Computed values

Task: estimate the M06-SX result for Pb4Cd2TeSSe4 in No. 5 (biaxially strained by -1.6% in the (100) plane).
Answer: calculated bandgap 0.77 eV

Task: estimate the revTPSS result for the Sc-Ag-Ni-Ga compound ScAgNiGa in No. 164.
Answer: average DOS within approximately ±0.2 eV of the Fermi level 0.526 states/eV per atom

Q: What does r²SCAN+rVV10 give for the Ca-V-In compound CaV2In4 in No. 139 (remark: not the ground state)?
A: The average DOS within approximately ±0.2 eV of the Fermi level is 0.648 states/eV per atom, the near-EF spin polarization is -7.60 % and the maximum atom-resolved spin moment is 2.292 Bohr magnetons.

Task: estimate the r²SCAN result for CrMn3Ni2 in Amm2 (at 8 GPa).
Answer: largest Mn–ligand distance in the first coordination shell 2.508 angstrom and ΔV/V -2.680 %

Task: estimate the PBE0-1/3 result for Pb2LiCuS2F2 in No. 115 (biaxially strained by -1.2% in the (001) plane).
Answer: calculated bandgap 3.28 eV

Q: What does HISS give for the Pt-Ru-Al compound Pt2RuAl4 in No. 160 (keeping the Ni2RuAl4 lattice) (remark: doubtful: the average over energy may be far from the value at the Fermi level itself, and can even change the other way)?
A: The average DOS within approximately ±0.2 eV of the Fermi level is 0.349 states/eV per atom.

Task: estimate the HSE result for Mn2CrTe6 in C2/m.
Answer: calculated bandgap 0.00 eV

Task: estimate the B1WC result for orthorhombic BaSi2 (+1.5% (010) biaxial strain, out-of-plane dimension fixed).
Answer: calculated minimum direct band gap 1.726 eV
When BaSi2 (Pnma) is measured, the smallest direct gap is 1.39 eV (film, 500 nm, 295 K, direct absorption edge from photocurrent spectrum).

Q: What does r²SCAN give for the barium lead telluride Ba2PbTe3 in No. 164 (+2% (0001) biaxial strain, out-of-plane dimension fixed)?
A: The calculated minimum direct band gap is 1.944 eV.

Task: estimate the mBEEF result for Ru6Pd5Ni in Immm (remark: doubtful: it includes the strain energy of another functional's geometry).
Answer: ΔHf 0.28 eV/atom

Task: estimate the PET-OMat-S (machine-learned potential) result for the molybdenum cobalt silicide MoCoSi in No. 216 (remark: without LO-TO splitting).
Answer: highest phonon wavenumber at q = 0 (without LO–TO splitting) 317 cm⁻¹

Q: What does revM06 give for InScN2 in P-6m2 (remark: doubtful: it includes the strain energy of another functional's geometry)?
A: The relative energy vs. the P-3m1 ordering with 50% heteroatomic pairs is 21.82 meV per atom.

Q: What does vdW-DF-C09 give for the Zr-Mo-Cu compound Zr5MoCu2 in No. 139 (keeping the Ti5MoCu2 lattice)?
A: The average DOS within approximately ±0.2 eV of the Fermi level is 0.892 states/eV per atom.

Q: What does EAM (force field) give for Zr2Al3 in Fdd2 (-2% biaxial strain in the (001) plane)?
A: The E(ε) − E(0) is 4.104 meV per atom and the average in-plane stress (tensile positive) is -1.668 GPa.

Q: What does SevenNet-l3i5 (machine-learned potential) give for UFe2Si2 in I4/mmm (+2.25% biaxial strain in the (001) plane)?
A: The volume is 14.8 Å³ per atom.

Task: estimate the PET-OMAD-S (machine-learned potential) result for Ca4AsS2Cl in I4/mmm.
Answer: ΔHf -1.95 eV/atom